First-principles data

crystal, symmetry, case, theory, remark, result, expt.
AlGa4N4P, Cm, -, r2SCAN, -, heat of formation -0.66 eV per atom, -
ordered HgGe0.5Si0.5As2, I-4, -2% [001] uniaxial strain, SOGGA, -, strain-induced change in total energy 1.457 meV per atom; applied uniaxial stress (σ > 0 for tension) -0.912 GPa, -
TiSe, P-6m2, on the lattice of TiS, GFN1-xTB (tight binding), -, DOS within ~0.2 eV of E_F 2.080 states/eV per atom; avg. Fermi velocity v_F 0.638 10⁵ m/s, -
LaYO2H2, P-4m2, periodic 1/1 multilayer, r2SCAN+D3(BJ), -, heat of formation -2.47 eV per atom, -
MnSiO3, R-3, -0.8% biaxial strain in the (0001) plane, rigid-ion Morse (force field), -, lowest zone-center optical phonon frequency (negative if imaginary) 167.6 cm^-1, -
In2BiSbS4, P2/m, -, PET-OMAD-S (machine-learned potential), -, V/N 24.3 Å³/atom, -
LaSe2, Immm, "(010) biaxial strain, ε = +0.75%", r2SCAN0+SOC, -, computed band gap 2.74 eV, "LaSe2 (P21/c): band gap = 1.06 eV (film, optical transmission)"
Nb2MoAu, Fm-3m, -, MACE-MPA-0 (machine-learned potential), -, lowest zone-center optical phonon frequency (negative if imaginary) 123.7 cm^-1, -
IrRu, Pmmn, -, AM05, -, DOS within ~0.2 eV of E_F 0.872 states/eV per atom, -
Pb4Br4ICl3, Cm, -, rVV10, doubtful, harmonic mean of the directional hole effective masses 1.804 m_e, -
CrNi, P4/mmm, -, PET-OMat-S (machine-learned potential), -, lowest zone-center optical phonon frequency (negative if imaginary) 198.9 cm^-1, -
ZnIn2Se4, P-42m, "(001) biaxial strain, ε = +2%", HSE06, -, lattice parameter along the a axis 5.924 Å; c lattice constant 5.605 Å; density 5.157 g/cm3; ⟨d_NN⟩ 2.528 Å; minimum distance from In to its nearest neighbors 2.615 Å; longest In–neighbour distance in the first coordination sphere 2.615 Å, "unstrained ZnIn2Se4 (defect chalcopyrite, I-4): density = 5.44 g/cm³"